HISS predicts that a slab cut parallel to the (010) plane of SiS2 (film thickness ~12 Å) has a calculated lowest direct bandgap of 4.088 eV.
HSE12s predicts that Ca5MgS6(010) surface (space group C2/m) (17.7 Å thick) has a calculated lowest direct bandgap of 3.357 eV.
HSE06 gives GeO2(100) surface (space group C2/m) (13.7 Å thick) a calculated lowest direct bandgap of 4.348 eV. Measurements on bulk GeO2 (rutile, P42/mnm) find a band gap of 4.68 eV.
HSE06 predicts that ordered Mg0.25Hg0.5Zn0.25S (space group R3m) has a calculated lowest direct bandgap of 1.547 eV.
r2SCAN gives ordered Mg0.5Zn0.5S(110) surface (space group I-42d) (3.9 Å thick) a calculated lowest direct bandgap of 3.636 eV.
HISS gives an isolated sheet of Ta2WMoO11 (space group R3m) (1 ML) a calculated lowest direct bandgap of 5.045 eV.
PBEsol gives TlSe-type In0.5Ga0.5Te(100) surface (4.1 Å thick) a calculated lowest direct bandgap of 0.622 eV.
GW (G₀W₀@r²SCAN) gives KCl3(001) surface (space group P-1) (7.6 Å thick) a calculated lowest direct bandgap of 6.959 eV.
rVV10 gives an isolated sheet of ordered Hf0.2Zr0.8Se2 (space group C2/m) (2-layer slab) a calculated lowest direct bandgap of 0.479 eV.
optB88-vdW gives TlPS3(110) surface (space group Immm) (10.2 Å thick) a calculated lowest direct bandgap of 1.848 eV.
HSE06 predicts that the (010) surface of IrSbP (space group P21/c) (12.3 Å film) has a calculated lowest direct bandgap of 0.804 eV.
HSEsol predicts that KAgF6(11-20) surface (space group R-3m) (11.5 Å thick) has a calculated lowest direct bandgap of 3.454 eV.
HSEsol predicts that ordered SrSe0.8Te0.2(001) surface (space group I4/m) (9.4 Å thick) has a calculated lowest direct bandgap of 2.970 eV.
HSE06 gives RbKNaSb(110) surface (space group F-43m) (14.4 Å thick) a calculated lowest direct bandgap of 0.820 eV.
HSE06 predicts that SrGaAlS4(101) surface (space group P4/nbm) (9.2 Å thick) has a calculated lowest direct bandgap of 3.576 eV.
HISS gives the (001) surface of SnS (space group P212121) (19.4 Å film) a calculated lowest direct bandgap of 1.189 eV. As measured, bulk SnS (α, orthorhombic) has a smallest direct gap of 1.3 eV.
GW (G₀W₀@PBE) predicts that Gd2S3-type Y2O3(001) surface (12.8 Å thick) has a calculated lowest direct bandgap of 4.062 eV. Measurements on bulk Y2O3 (Ia-3) find a band gap of 5.6 eV (approximate value).
sX-LDA predicts that BaCu2HfSe4 (space group I222) has a calculated lowest direct bandgap of 2.262 eV.
HISS predicts that MgZrN2(001) surface (space group Pnma) (11.1 Å thick) has a calculated lowest direct bandgap of 2.950 eV.
HSE06 predicts that CaAg2SiSe4(100) surface (space group I222) (3.5 Å thick) has a calculated lowest direct bandgap of 2.843 eV.
HSE12 gives PbCd4Te5 (space group Imm2) a calculated lowest direct bandgap of 2.267 eV.
HSE12 predicts that HgZn2S3(010) surface (space group Cmc21) (10.2 Å thick) has a calculated lowest direct bandgap of 2.357 eV.
HSE06 gives In2AlBSb4(010) surface (space group Cm) (10.7 Å thick) a calculated lowest direct bandgap of 0.905 eV.
optB86b-vdW gives Al2O3(010) surface (space group C2/c) (8.6 Å thick) a calculated lowest direct bandgap of 3.553 eV. Experiment gives bulk Al2O3 (corundum (alpha), R-3c) an optical gap of 8.8 eV (300 K, optical spectroscopy).